Computed values

PET-OMAD-S (machine-learned potential) gives NiCu4 [C2/m] (-1.5% biaxial strain in the (001) plane) a volume per atom of 10.9 Å³/atom.
PET-OMat-S+D3(BJ) (machine-learned potential) predicts that Ca6As2Cl3Br3 [Pmmm] (-3% biaxial strain in the (001) plane) has a volume per atom of 26.3 Å³/atom.
EAM (force field) gives W3Ag [P2/m] (+0.5% biaxial strain in the (001) plane) a volume per atom of 16.8 Å³/atom.
r²SCAN gives Hf3VN4 [Imm2] a volume per atom of 10.9 Å³/atom.
GGA-PBEsol gives HfTi3Si4 [Pm] (+2% biaxial strain in the (001) plane) a volume per atom of 15.4 Å³/atom.
PET-OMat-S (machine-learned potential) predicts that hcp Cd [P63/mmc] (remark: doubtful: it relaxed to a cell whose proportions differ from the given one's by over 8%) has a volume per atom of 22.7 Å³/atom. In experiments on Cd (P63/mmc), the volume is 21.59 Å³/atom (diffraction).
GGA-PBEsol predicts that cobalt monoboride [Pnma] (-3.6% uniaxial strain along [100]) has a volume per atom of 7.5 Å³/atom. In the lab, unstrained CoB (Pnma) shows a volume of 7.86 Å³/atom (diffraction).
GGA-PBEsol predicts that GaAlPAs [Pmm2] (-0.8% uniaxial strain along [010]) has a volume per atom of 21.4 Å³/atom.
GGA-PBEsol predicts that potassium molybdate(VI) [Fd-3m] has a volume per atom of 17.3 Å³/atom. In the lab, K2MoO4 (C2/m) shows a volume of 18.21 Å³/atom (diffraction).
PBE+D3(BJ) gives CuSbF<sub>2</sub>Br<sub>2</sub> [Pmn2<sub>1</sub>] a volume per atom of 20.0 Å³/atom.
PET-OMAD-S (machine-learned potential) predicts that PbSnSeTe [R3m] (at 3 GPa) has a volume per atom of 28.1 Å³/atom.
r²SCAN gives SrAl<sub>2</sub>HfO<sub>6</sub> [P4/mmm] a volume per atom of 9.9 Å³/atom.
GGA-PBE gives ordered Sc<sub>0.5</sub>Al<sub>0.5</sub>N [P3m1] (+3.6% uniaxial strain along [11-20]) a volume per atom of 12.7 Å³/atom.
GGA-PBEsol gives CsNbSe<sub>3</sub> [Pm-3m] a volume per atom of 26.5 Å³/atom.
LDA gives beta-tin(II) selenide a volume per atom of 25.2 Å³/atom. In experiments on SnSe (Fm-3m), the volume is 27.27 Å³/atom (diffraction).
MACE-MPA-0+D3(BJ) (machine-learned potential) predicts that CsBaI<sub>3</sub> [Pnma] has a volume per atom of 48.3 Å³/atom.
PBE+D3(BJ) gives In<sub>4</sub>P<sub>2</sub>AsSb [Pm] a volume per atom of 28.4 Å³/atom.
GGA-PBEsol gives In<sub>2</sub>Al<sub>3</sub>As<sub>4</sub>Sb [R3m] a volume per atom of 26.2 Å³/atom.
PET-OMat-S+D3(BJ) (machine-learned potential) predicts that Ga<sub>2</sub>AlAs<sub>3</sub> [P3m1] has a volume per atom of 22.9 Å³/atom.
PET-OMat-S (machine-learned potential) gives W6PtAg [Pm-3] a volume per atom of 16.2 Å³/atom.
rev-vdW-DF2 gives In<sub>2</sub>Al<sub>2</sub>N<sub>3</sub>Sb [P3m1] (-1% biaxial strain in the (0001) plane) a volume per atom of 16.4 Å³/atom.
GGA-PBE predicts that high-temperature clinoenstatite (MgSiO3) [C2/c] (+1% uniaxial strain along [100]) has a volume per atom of 11.2 Å³/atom. In experiments on unstrained MgSiO3 (Pbca), the volume is 10.43 Å³/atom (diffraction).
PBE+U predicts that Gd<sub>5</sub>Ge<sub>2</sub>Si [Cmcm] has a volume per atom of 26.2 Å³/atom.
GGA-PBEsol predicts that GeBiInTe<sub>4</sub> [I-4m2] has a volume per atom of 30.9 Å³/atom.